compound  symmetry  system  theory  volume [Å³ per atom]  measured
B2 PdTi  Pm-3m  -  DFT-r2SCAN  15.7  volume 16.08 Å³/atom (diffraction)
cubic AgBC4N4  P-43m  -  BLYP  20.1  -
Ru3Ni3Ge2Si2  Cm  +1% biaxial strain in the (010) plane  SevenNet-l3i5 (machine-learned potential)  14.4  -
Zr3AlN  Cmcm  -1.5% uniaxial strain along [001]  DFT-r2SCAN  17.4  -
cubic AgRu  Pm-3m  -  PET-OMAD-S (machine-learned potential)  14.9  -
tetragonal Tl2Cu2CaBa2O8  I4/mmm  -  DFT-PBEsol  14.5  volume 14.52 Å³/atom (diffraction)
monoclinic NbTaN2  Cm  at p = 12 GPa  DFT-PBEsol  12.3  -
Rh7Cd  Fm-3m  -  PET-OMat-S (machine-learned potential)  14.7  -
orthorhombic Ni3Pd3Fe2  Pmmm  -1% (001) biaxial strain  r2SCAN+rVV10  12.4  -
MgHfCo2  Fm-3m  -  DFT (LDA)  13.4  -
triclinic C6H4F4Cl2N2  P-1  -  rVV10  12.6  -
Cu4InGaAl2S8  Amm2  -  DFT-HSE06  19.3  -
orthorhombic Sn4Pt  Ccce  [100] axis strained uniaxially by -0.5%  DFT-r2SCAN  23.9  unstrained Sn4Pt (Ccce): volume 23.39 Å³/atom (diffraction)
monoclinic GaIn4N2As3  Cm  -  DFT-PBEsol  21.0  -
CS2  Pna21  at 1.5 GPa  HSE06+D3(BJ)  22.5  -
tetragonal CuCrTa2  P4/mmm  -  vdW-DF  15.5  -